Crystal & Symmetry & System & Method & Remark & Result & lab value \\
\hline
β-AuSe & - & - & r2SCAN+D3(BJ)-ATM & doubtful: it relaxed to a cell whose proportions differ from the given one's by over 8% & mean density of states in a window of roughly ±0.4 eV centred on EF 0.066 states/eV per atom & - \\
LaCu2Ge2 & I4/mmm & (100) surface, 8.5 Å film & DFT (PBE) & - & mean nearest-neighbour distance 2.583 Å; film thickness (nucleus to nucleus) 6.689 Å; minimum interatomic distance 2.413 Å & - \\
Sb2S3 & Pnma & ultrathin sheet, N = 2 layers & PBE+D3(BJ) & - & calculated bandgap energy 1.21 eV & bulk Sb2S3 (Pnma): band gap 1.62 eV \\
ScTaS6 & Pm & ultrathin sheet, layer number N = 1 & r2SCAN+D3(BJ) & - & ΔHf -1.15 eV/atom & - \\
ordered Ga0.2Al0.8P & Imm2 & - & MACE-MPA-0+D3(BJ) (machine-learned potential) & - & B0 98 GPa & - \\
Ga3PAs2(010) surface & Imm2 & slab thickness = 11.8 Å & DFT (LDA) & - & surface energy σ 0.82 J m⁻² & - \\
TiSiC2 & R3m & neutral C self-interstitial, 28 atoms per supercell, pure elements as reference & DFT (PBE) & - & E_f 2.64 eV & - \\
SrSe2 & I4/mcm & neutral Sr-site vacancy, 24-atom supercell & DFT (PBEsol) & - & mean outward relaxation of the nearest neighbours around the defect -0.001 Å; maximum atomic displacement in the host lattice 0.166 Å & - \\
CuCrS2 & R3m & (11-20) surface, 5.2 Å film & DFT (PBEsol) & - & maximum local spin moment 3.005 μB & - \\
Si2CGe & Pmn2_1 & - & SevenNet-0 (machine-learned potential) & - & ΔHf 0.20 eV/atom & - \\
Si2CN4 & Aea2 & - & PET-OMat-S (machine-learned potential) & - & ΔHf -0.74 eV/atom & - \\
ordered W0.4Mo0.6 & C2/m & - & PET-OMAD-S (machine-learned potential) & - & volume 15.5 Å3/atom & - \\
In2GaSb3 & Imm2 & - & DFT (PBEsol) & - & Debye temperature derived from elastic moduli 212.3 K & - \\
LiAg2 & P-3m1 & - & DFT (PBE) & - & lattice parameter a 2.935 Å; cell parameter along the c axis 6.836 Å & - \\
CrCo3S4Br4 & - & sheet & DFT (PBE) & - & work function Φ 5.75 eV & - \\
delta-CsPbI3 & Pnma & (010) surface, 9.5 Å film & DFT (PBEsol) & - & mean nearest-neighbour distance 3.179 Å; film thickness (nucleus to nucleus) 7.608 Å; minimum interatomic distance 2.989 Å & - \\
VCrP2Se8 & P1 & neutral Cr-on-P antisite, 36-atom supercell & r2SCAN+rVV10 & - & mean outward relaxation of the nearest neighbours around the defect 0.074 Å; maximum atomic displacement in the host lattice 0.172 Å & - \\
CoNiB2(100) surface & Pmn2_1 & slab thickness = 4.5 Å & DFT (PBEsol) & - & surface energy σ 3.15 J m⁻² & - \\
BiSb3SeTe5 & Cm & neutral Sb-site vacancy (site 3 of 3), 30 atoms per supercell, pure elements as reference & PBE+D4 & doubtful: it includes the strain energy of another functional's geometry & E_f 1.90 eV & - \\
Si6ON7 & P1 & dopants on nearby sites & PBE+D3 & - & calculated maximum gap around the Fermi energy 2.315 eV; calculated E_LUMO − E_HOMO 2.315 eV & - \\
Li3FeN2 & C2/c & - & DFT (PBE) & - & lattice parameter a 6.686 Å; lattice parameter b 9.508 Å; cell parameter along the c axis 4.657 Å & - \\
W2Ag(001) surface & Fmmm & slab thickness = 13.9 Å & DFT (LDA) & - & mean density of states in a window of roughly ±0.2 eV centred on EF 0.789 states/eV per atom & - \\
B2NAs & Cm & (010) surface, 8.4 Å film & DFT (PBE) & - & mean nearest-neighbour distance 1.617 Å; film thickness (nucleus to nucleus) 7.773 Å; minimum interatomic distance 1.436 Å & - \\
TiTaSi4(110) surface & F222 & slab thickness = 6.3 Å & DFT (PBE) & - & work function Φ 4.20 eV & - \\
ordered Sn0.25Ge0.75 & R3m & Sb at the Ge position (next to 4 Ge), biaxially strained by +0.5% in the (0001) plane ({111} in cubic notation), substituted fraction 1/21 & MS2 & doubtful: it includes the strain energy of another functional's geometry & ΔE_sub 0.60 eV & - \\
Al2Si2O7(001) surface & C2/c & slab thickness = 13.2 Å & DFT (PBEsol) & - & surface energy σ 1.51 J m⁻² & - \\
ordered Zr0.5Ti0.5N(11-20) surface & P-6m2 & slab thickness = 6.1 Å & DFT (PBEsol) & - & work function Φ 3.60 eV & - \\
In6PN5(10-10) surface & P31m & slab thickness = 5.5 Å & DFT (r2SCAN) & - & electron affinity 4.28 eV & - \\
ordered MoSSe0.5Te0.5 & P3m1 & neutral S-on-Se antisite, biaxially strained by -3% in the (0001) plane, cell of 24 atoms & PBE+D3(BJ) & - & mean outward relaxation of the nearest neighbours around the defect -0.019 Å; maximum atomic displacement in the host lattice 0.019 Å & - \\
MgGeO3 & C2/m & - & DFT (PBE) & - & calculated bandgap energy 2.26 eV & MgGeO3 (Pbca): optical gap 5.68 eV (polycrystal, 295 K, diffuse reflectance) \\
delta-TiH2(111) surface & Fm-3m & slab thickness = 10.2 Å & optB88-vdW & - & surface energy σ 1.50 J m⁻² & - \\
ScGa4Al3N8 & Pm & neutral Ga vacancy (site 1 of 4), 32-atom cell & PBE0 & doubtful: the cell, or its vacuum, may be too small for this result & calculated maximum gap around the Fermi energy 2.852 eV; calculated E_LUMO − E_HOMO 2.852 eV; net spin magnetic moment per cell 1 μB; maximum local spin moment 0.584 μB & - \\